Calculated properties

tetragonal MgV4W5 (P4/mmm)
functional: r²SCAN
theoretical E_gap: 0.00 eV

Ba2GeSe (Cmcm)
functional: r2SCAN+rVV10
density: 5.06 g/cm3
energy relative to competing phases: 40 meV per atom
cohesive energy: 4.33 eV per atom
DOS(EF): 0.21 per eV per atom

NbTcBe4 (P63mc)
functional: r²SCAN
total magnetic moment per atom: 0.00 μ_B/atom

chalcopyrite LiInTe2 (I-42d)
functional: r²SCAN
theoretical EP at the smallest direct gap: 2.72 eV

Sr3HgN (Pm-3m)
functional: r²SCAN
total magnetic moment per atom: 0.00 μ_B/atom

epsilon-dititanium nitride (P42/mnm)
functional: r²SCAN
Fermi velocity (RMS average): 4.02 10⁵ m/s
plasma frequency ωp along a: 3.14 eV
plasma frequency ωp along b: 3.14 eV
c-axis plasma energy ħω_p: 5.19 eV

sulvanite-type copper vanadium telluride (P-43m)
functional: TASK
theoretical E_gap: 0.89 eV

alpha-arsenic tritelluride
functional: r2SCAN+rVV10
cell volume per atom: 29.3 Å³/atom
measured: volume = 28.35 Å³/atom (300 K, diffraction)